Simulation summary

Within r²SCAN, Ti₈Cr (space group I4/mmm, No. 139) is found to have a mean density of states in a window of roughly ±0.2 eV centred on EF of 1.736 states/eV per atom. SnAs₄Se₇ (space group P3̄m1, No. 164) was studied in HSE, where its calculated smallest valence-to-conduction band gap at the same k-point equals 0.613 eV. Within r²SCAN, Ag₂In₄BiSbS₄ (space group C222, No. 21) is found to have a crystal density of 5.527 g/cc, a nearest-neighbor distance averaged over all atoms of 2.605 Å, a lattice parameter a of 6.162 Å, a lattice constant b of 17.94 Å, a lattice constant c of 6.163 Å and an average distance from the S site to its 4 nearest neighbors of 2.568 Å. Within GGA-PBEsol, hexagonal Co₃N is found to have a mean density of states in a window of roughly ±0.2 eV centred on EF of 1.214 states/eV per atom, a spin polarization near EF of -42.70 %, a maximum local spin moment of 0.842 μB, a MAE (positive for easy axis) of 0.065 meV/atom, an E_MCA/V (easy axis positive) of 1.130 MJ/m³ and an atomic orbital magnetic moment (most magnetic element) of 0.028 μB. As measured, ZnSe (F-43m) has a band gap of 2.8 eV (bulk). Within sX-LDA, ZnSe (space group P63/mmc) is found to have a calculated smallest valence-to-conduction band gap at the same k-point of 0.850 eV. Within GGA-PBEsol, Rb₂InH₅ (space group P4/mmm, No. 123) is found to have a bulk modulus K of 17 GPa. Within PBEsol+D3, C₂H₄N₄ (space group Cc, No. 9) is found to have a calculated smallest valence-to-conduction band gap at the same k-point of 5.062 eV. WP (space group I4₁/amd, No. 141) was studied in r²SCAN, where its formation energy from the elements equals 0.0 eV atom⁻¹. Experimentally, Mg2GeO4 (Fd-3m) has a volume of 10.01 Å³/atom (diffraction). Within r²SCAN, Mg₂GeO₄ (space group I4̄2d, No. 122) is found to have a cell volume per atom of 12 Å^3/atom. Within HSE, Y₄PtGa₃ (space group Imm2, No. 44) (at a pressure of 1.5 GPa) is found to have a calculated band gap of 0.0 eV. Experimentally, Cu3As (P-3c1) has a volume of 13.48 Å³/atom (diffraction). Cu₃As (space group Pm3̄n, No. 223) was studied in GGA-PBEsol, where its cell volume per atom equals 13 Å^3/atom. Within GGA-PBEsol, In₅Sn₃ (space group P4/mmm, No. 123) is found to have a cell volume per atom of 26 Å^3/atom. Within GGA-PBEsol, Sr₂NaO₂I (space group R3̄m, No. 166) is found to have a cell volume per atom of 25 Å^3/atom. Within r²SCAN, Pd₃S (space group Cmcm, No. 63) ([100] axis strained uniaxially by +1.5%) is found to have a calculated band gap of 0.0 eV. MgHg3Se2Te2 (space group Cmmm) was studied in GGA-PBEsol, where its lowest zone-center optical phonon frequency (negative if imaginary) equals -68.54 1/cm, its power reflection coefficient at 589 nm equals 49.34 %, its refractive index n (λ = 589 nm) equals 4.292, its extinction coefficient κ (λ = 589 nm) equals 2.425, its refractive index n (λ = 193 nm) equals 1.181 and its extinction coefficient κ (λ = 193 nm) equals 1.620. rhombohedral As₂Te₃ ([0001] axis strained uniaxially by +1.6%) was studied in r2SCAN+D3(BJ), where its E_strain equals 0.549 meV/atom and its σ (uniaxial, tension positive) equals 0.419 GPa.